[WC] Mn3Pb in P4mm: DOS near EF (about ±0.4 eV) = 0.923 states/eV per atom, max. atomic spin moment ms = 2.890 μB
[HSE06] Al3 As1 In1 P2 Sb1 in Amm2, no. 38, at 3 GPa: theoretical VBM–CBM gap = 0.50 eV
[r²SCAN+D3(BJ)] MgZnSSe in R3m: theoretical VBM–CBM gap = 2.21 eV
[HSEsol] Bi1 In2 Ni4 Sb1 Ti4 in I-4, no. 82, under biaxial strain of -0.5% in the (001) plane: theoretical Eg^dir = 0.575 eV, E_strain = 0.716 meV/atom, average in-plane stress (σxx + σyy)/2 (tensile > 0) = -1.387 GPa
[MACE-MPA-0 (machine-learned potential)] Cu1 Eu1 Ge3 in I4mm, no. 107 (remark: without LO-TO splitting): maximum zone-center phonon frequency (no LO-TO splitting) = 198 cm-1
[PBEsol] Ag2 Mn1 S3 Se1 Si1 in Cm, no. 8: mean atomic volume = 21.2 Å³/atom
[PET-OMAD-S (machine-learned potential)] Al5NP4 in I-4: wavenumber of the lowest-lying optical phonon at the Brillouin zone centre (negative if imaginary) = 151.8 cm-1, mean phonon thermal conductivity κph at a temperature of 300 K = 42.11 W/(m K), phonon thermal conductivity perpendicular to the c-axis at room temperature = 42.91 W/(m K), κL,c(300 K) = 40.50 W/(m K), average lattice thermal conductivity of the isotopically pure crystal at room temperature = 42.11 W/(m K)
[optB88-vdW] Al1 Pt2 Ti1 in Fm-3m, no. 225: wavenumber of the lowest-lying optical phonon at the Brillouin zone centre (negative if imaginary) = -45.60 cm-1
[PET-OMat-S (machine-learned potential)] Al2 C1 N1 Ta4 in P-3m1, no. 164: formation energy from the elements = -0.61 eV atom⁻¹
[LDA (VWN)] Ti3In3Al2 in P-62m: DOS near EF (about ±0.2 eV) = 0.875 states/eV per atom
[MACE-MPA-0 (machine-learned potential)] Au1 Cu2 Zn5 in I4/mmm, no. 139: mean atomic volume = 14.2 Å³/atom
[PET-OMat-S (machine-learned potential)] Au2 Ge1 Si1 Sr2 in P4mm, no. 99 (remark: without LO-TO splitting): maximum zone-center phonon frequency (no LO-TO splitting) = 217 cm-1
[PBEsol] ZnSiN2 in R3m, at 2.5 GPa: mean atomic volume = 10.3 Å³/atom
[r2SCAN] Ir1 Ni1 Si4 in R-3m, no. 166: mean atomic volume = 14.2 Å³/atom
[N12-SX] Br1 Na1 O6 Ra2 in Fm-3m, no. 225, under biaxial strain of -1.5% in the (001) plane: mean atomic volume = 14.5 Å³/atom
[PBEsol] TaRh2Ru in P4/mmm: wavenumber of the lowest-lying optical phonon at the Brillouin zone centre (negative if imaginary) = 135.1 cm-1, phonon-induced electrical resistivity parallel to the basal plane at room temperature = 11.45 μΩ·cm, phonon-induced electrical resistivity in the c direction at room temperature = 9.402 μΩ·cm, λe-ph = 0.414, electron MFP at room temperature = 8.680 nm
[SevenNet-0 (machine-learned potential)] TaNbVN3 in P-6: c44 = 69.74 GPa, ν_VRH = 0.400, longitudinal wave velocity of the polycrystalline aggregate = 5.973 km/s, polycrystalline shear wave velocity = 2.443 km/s, θD from elastic constants = 370.6 K
[r²SCAN+rVV10] La2 Pt1 Te1 in R-3m, no. 166: mean atomic volume = 30.8 Å³/atom
[r2SCAN] S1 Se2 Sr3 in P-3m1, no. 164, at 0.5 GPa: wavenumber of the lowest-lying optical phonon at the Brillouin zone centre (negative if imaginary) = 81.29 cm-1, average electronic part of the relative permittivity = 4.578, n_avg (long-wavelength limit, mean over directions) = 2.140, refractive index difference ne − no = -0.003
[LDA] Co1 In1 Ni1 Sc1 in F-43m, no. 216 (remark: doubtful): formation energy from the elements = -0.41 eV atom⁻¹
[PBEsol] ordered Cd0.75Zn0.25Se in P3m1, no. 156: formation energy from the elements = -0.57 eV atom⁻¹
[PET-MAD-S 1.6 (machine-learned potential)] emplectite (CuBiS2): mean phonon thermal conductivity κph at a temperature of 300 K = 2.228 W/(m K), average lattice thermal conductivity of the isotopically pure crystal at room temperature = 2.231 W/(m K); vs lab value: thermal conductivity 0.5 W/(m K) (300 K)
[LDA] H1 I2 K1 in C2/c, no. 15: mean atomic volume = 34.4 Å³/atom
[PET-OMAD-S (machine-learned potential)] Cu3 Rb1 Se2 in P-3m1, no. 164: c44 = 16.02 GPa, ν_VRH = 0.262, longitudinal wave velocity of the polycrystalline aggregate = 2.655 km/s, polycrystalline shear wave velocity = 1.508 km/s, θD from elastic constants = 167.5 K
[vdW-DF-cx] Ba1 F6 Si1 in Fm-3m, no. 225, under biaxial strain of +3% in the (001) plane: E_strain = 13.18 meV/atom, average in-plane stress (σxx + σyy)/2 (tensile > 0) = 3.164 GPa
[PET-OMAD-S (machine-learned potential)] Mg2SnSiN4 in I-42m, at 5 GPa: mean atomic volume = 11.8 Å³/atom
[vdW-DF-cx] Al2 Li1 Na1 S4 in I-4, no. 82 (remark: doubtful: it relaxed to a cell whose proportions differ from the given one's by over 8%): mean atomic volume = 21.3 Å³/atom
[r2SCAN] MgAs4 in P21/c: mean atomic volume = 23.4 Å³/atom; vs lab value: MgAs4 (P41212): volume 22.91 Å³/atom (diffraction)
[PBEsol+DMFT] VRh3 in Pm-3m: largest screened d-shell local moment in the paramagnetic phase = 0.134 μB, max. instantaneous d moment = 1.857 μB, quasi-particle mass in units of the bare band mass = 1.202
[r2SCAN] Y2SiTe in P4/mmm: formation energy from the elements = -1.21 eV atom⁻¹
[LDA] Al1 C1 N1 Si1 in P3m1, no. 156, under uniaxial strain of -1.6% in the [11-20] direction: theoretical VBM–CBM gap = 3.05 eV
[r2SCAN] Ag1 F3 K2 in Immm, no. 71 (remark: without LO-TO splitting): maximum zone-center phonon frequency (no LO-TO splitting) = 251 cm-1